First-principles data

## tetragonal AlAu$_{4}$ [P4/mnc, tetragonal]
r2SCAN results
formation energy per atom: -0.11 eV atom⁻¹

## cubic Eu$_{3}$OSn [Pm$\bar{3}$m, cubic]
r2SCAN+rVV10 results
formation energy per atom: -1.80 eV atom⁻¹

## tetragonal AsCrMg$_{4}$Se$_{3}$ [P4/nmm, tetragonal]
r2SCAN+rVV10 results
formation energy per atom: -1.12 eV atom⁻¹

## bridgmanite (MgSiO3) [Pnma]
r2SCAN0 results
formation energy per atom: -2.94 eV atom⁻¹
expt.: formation enthalpy -1445.1 kJ/mol (perovskite, 298.15 K)

## Rb2CuFeF6 [I4/mmm]
r2SCAN+U results
formation energy per atom: -2.56 eV atom⁻¹

## orthorhombic BaN$_{5}$TiU$_{2}$ [Immm, orthorhombic]
r2SCAN results
formation energy per atom: -1.58 eV atom⁻¹

## orthorhombic AlPt$_{2}$Y [Pnma, orthorhombic]
r2SCAN results
formation energy per atom: -1.22 eV atom⁻¹

## monoclinic Hg$_{15}$Mn$_{2}$O$_{3}$ [C2/m, monoclinic]
r2SCAN results
formation energy per atom: -0.46 eV atom⁻¹

## monoclinic AlKS$_{2}$ [C2/c, monoclinic], spin-restricted
PBE results
formation energy per atom: -1.30 eV atom⁻¹

## tetragonal BaPtSn$_{3}$ [I4mm, tetragonal]
PBE results
formation energy per atom: -0.68 eV atom⁻¹

## monoclinic CrO$_{5}$Ti$_{2}$ [P2/m, monoclinic]
r2SCAN+U results
formation energy per atom: -2.92 eV atom⁻¹

## cubic BSbZr$_{3}$ [Pm$\bar{3}$m, cubic]
PBE results
formation energy per atom: -0.46 eV atom⁻¹

## hexagonal BSi$_{2}$Ti$_{3}$Zr$_{3}$ [P$\bar{6}$2m, hexagonal]
PBE results
formation energy per atom: -0.70 eV atom⁻¹

## tetragonal Cl$_{5}$PbTl$_{3}$ [P4$_{1}$, tetragonal]
r2SCAN+rVV10 results
formation energy per atom: -1.30 eV atom⁻¹

## CoPt2Hf3Se12 [P-31m]
r2SCAN+rVV10 results
formation energy per atom: -0.95 eV atom⁻¹

## orthorhombic GeHf$_{2}$Ir [Pmn2$_{1}$, orthorhombic]
r2SCAN results
formation energy per atom: -0.91 eV atom⁻¹

## rhombohedral La$_{2}$MoO$_{6}$ [R$\bar{3}$, rhombohedral]
r2SCAN results
formation energy per atom: -3.02 eV atom⁻¹

## hexagonal KLiMoO$_{4}$ [P6$_{3}$, hexagonal]
r2SCAN results
formation energy per atom: -2.31 eV atom⁻¹

## monoclinic BeO$_{6}$Si$_{2}$Zn [C2, monoclinic]
r2SCAN results
formation energy per atom: -2.72 eV atom⁻¹

## Bi2OCl2F2 [P21/m]
r2SCAN+rVV10 results
formation energy per atom: -1.85 eV atom⁻¹

## tetragonal BRe$_{2}$ [I4/mcm, tetragonal]
r2SCAN results
formation energy per atom: -0.20 eV atom⁻¹

## rhombohedral ordered Cs$_{0.5}$Rb$_{0.5}$F [R$\bar{3}$m, rhombohedral]
r2SCAN results
formation energy per atom: -2.86 eV atom⁻¹

## hexagonal GaRh$_{3}$Sr$_{2}$ [P6$_{3}$/mmc, hexagonal]
r2SCAN results
formation energy per atom: -0.43 eV atom⁻¹

## fluorite O$_{2}$U
r2SCAN results
formation energy per atom: -3.67 eV atom⁻¹
expt.: formation enthalpy -1085 kJ/mol (uraninite, 298.15 K, combustion calorimetry)

## scheelite-type AsLuO$_{4}$
r2SCAN results
formation energy per atom: -2.57 eV atom⁻¹

## cubic Al$_{3}$Gd [Pm$\bar{3}$m, cubic]
r2SCAN results
formation energy per atom: -0.42 eV atom⁻¹

## orthorhombic HfS$_{4}$ScTl [Cmc2$_{1}$, orthorhombic]
r2SCAN+rVV10 results
formation energy per atom: -1.62 eV atom⁻¹

## tetragonal BeGePa [P4/nmm, tetragonal]
r2SCAN results
formation energy per atom: -0.20 eV atom⁻¹

## rhombohedral NaPrSe$_{2}$ [R$\bar{3}$m, rhombohedral]
r2SCAN+rVV10 results
formation energy per atom: -1.95 eV atom⁻¹

## tetragonal InPd$_{9}$ [P4/mmm, tetragonal]
PBE results
formation energy per atom: -0.18 eV atom⁻¹
expt.: Pd0.9In0.1 (alloy, Fm-3m): formation enthalpy -22.61 kJ/mol (320 K, liquid-tin solution calorimetry)

## triclinic Au$_{2}$Cu$_{3}$Na$_{5}$O$_{10}$ [P$\bar{1}$, triclinic]
r2SCAN+rVV10 results
formation energy per atom: -1.07 eV atom⁻¹

## rhombohedral BiInTe$_{3}$ [R3m, rhombohedral]
r2SCAN+rVV10 results
formation energy per atom: -0.31 eV atom⁻¹